Crystal  Space group  System  Theory  Remark  Calculated band gap E_g [eV]  experiment
Sr3MnN3  P63/m  -0.5% biaxial strain in the (0001) plane  hybrid DFT (HSE06)  -  0.00  -
Zr6RuRh  I4/mmm, #139  biaxial ε_∥ = -3.6%, (001) plane  DFT (r2SCAN)  -  0.00  -
gamma-FeSi2  -  biaxial ε_∥ = +0.5%, (111) plane  PBEsol+DMFT  -  0.00  unstrained FeSi2 (Cmce): band gap 0.88 eV (thermal gap, extrapolated to 0 K, intrinsic resistivity)
Al6BSb7  R3m, #160  -  mBEEF  -  0.00  -
NbSi2  Cmcm, #63  -  hybrid DFT (HSE06)  -  0.00  NbSi2 (P6222): band gap 0 eV (a metal, no gap)
Ge2Te  Cmcm, #63  -  HSE12s  -  0.00  -
Si13C  I-4m2, #119  -  BEEF-vdW  doubtful: the gap is so narrow that the bands may be crossed or inverted  0.06  -
TiFe3Ga2  P4/mmm, #123  -  BLYP  -  0.00  -
Pb3CdSe4  Amm2, #38  under 4 GPa  M08-SO  -  2.54  -
Mg6Pd2AlGa  Pmm2  -0.5% uniaxial strain along [010]  LAK  -  0.00  -
Ti2Ni12Si7  P-3, #147  -  HSEsol  -  0.00  -
Fr2HfH6  P-3m1, #164  -  DFT (PBEsol)  -  1.52  -